DFT results

GGA-PBEsol predicts that Al2 Mg1 (I4/mmm) has a net magnetic moment μ of 0.00 μ_B/atom.
r²SCAN predicts that Bi2 Zn1 Zr6 (P-62m) has a ρ(300 K) of 43.7 uOhm cm.
HSE06+D3 predicts that Ca1 Li2 O2 (P-3m1) has a computed bandgap of 6.44 eV.
r²SCAN predicts that Ca1 Ga2 Ni1 (Cmcm) has a width of the photon-energy interval showing hyperbolic behaviour of 0.00 eV, a C*ab of 6, a L* colour parameter of 84, a color coordinate a* of -1, a b* (yellowness/blueness) of 6 and a lowest of the three principal plasma energies of 3.45 eV.
PBEsol, Reuss's bound at 300 K gives Ga3 P2 Si5 (R3m) a Reuss lower bound on the bulk modulus at T = 300 K from GGA-PBEsol of 82.3 GPa.
the Bethe-Salpeter equation (on r2SCAN's bands) gives Sr2GaH7 (P42/m) a lowest singlet exciton binding energy from the Bethe–Salpeter equation of 0.349 eV, an energy of the first bright exciton relative to the lowest singlet exciton of 47 meV, a splitting between the lowest singlet and the first non-dark singlet of 47 meV, a total oscillator strength f_tot of the first bright exciton of 0.24 per nm³, an oscillator strength of the first bright exciton along its strongest polarization direction of 0.7 per nm³ and an energy of the lowest singlet exciton relative to the lowest triplet of 157.6 meV.
r2SCAN, at 0 K, by one route gives Ag2HgI4 (Pmn21) a Ps of 1.9 μC/cm².
PBEsol, at 300 K with vibrations predicts that B2 SmTl has a PBEsol volume at 300 K including vibrational effects of 27.64 Å³ per atom. Measurements on it find a volume of 28.09 Å³/atom (diffraction).
r2SCAN+rVV10 predicts that Ge1 I3 Li1 (P1) has a pressure coefficient of the mean refractive index of 230.88 10⁻³ per GPa, a max. stress optical coefficient (SOC) of 392.56 per TPa, a maximum acousto-optic figure of merit M2 for longitudinal waves of 6142.4 10⁻¹⁵ s³/kg and a largest Brillouin scattering figure of merit n⁷p²/ρv of 28245 10⁻⁹ m² s/kg.
r2SCAN+rVV10 predicts that BiSF (Pnma) has a computed bandgap of 1.61 eV.
GGA-PBEsol gives Cs2GeBr2F4 (I4/mmm) a cell volume per atom of 24.3 Å³ per atom.
r²SCAN predicts that Li5NCl2 (R-3m) has a computed bandgap of 2.55 eV.
r²SCAN predicts that Cs3 F7 Pb2 (Pnma) (remark: without LO-TO splitting) has a highest phonon wavenumber at q = 0 (without LO–TO splitting) of 403 1/cm.
r²SCAN gives Ag1 In1 Mg2 S4 (Cm) a computed bandgap of 1.01 eV.
HSE predicts that Ge1 Li8 O6 (C2) has a computed Eg (direct) of 5.63 eV, a density ρ of 2.76 g/cm3 and a decomposition energy ΔEd (compound minus competing phases) of 98 meV per atom.
r²SCAN predicts that Ba4 O12 Ta2 W1 (R-3m) has a formation enthalpy of -3.14 eV/atom.